DFT results

compound, space group, system, functional, remark, calculated widest gap near the Fermi level [eV], calculated gap between filled and empty levels [eV], lab value
ScTl2BiS4, "P2/m, no. 10", "chlorine incorporated on the sulfur sublattice (Cl_S) (6-fold site), 1-in-16 replacement", DFT-HSE06, -, 1.152, 0.000, -
BeZnTe2, Pmc21, -, DFT-HSE06, -, 2.401, 2.401, -
orthorhombic Cd2SnO4, -, -, HSE12, -, 2.534, 2.534, -
Li2O, "Fm-3m, no. 225", "cadmium incorporated on the lithium sublattice (Cd_Li), 6.25% Cd-doped", PBEsol+D3(BJ), "doubtful: the moment doesn't fit the electron count, so bands are partly filled on this k-mesh", 2.951, 0.000, undoped Li2O (Fm-3m): band gap 8.0 eV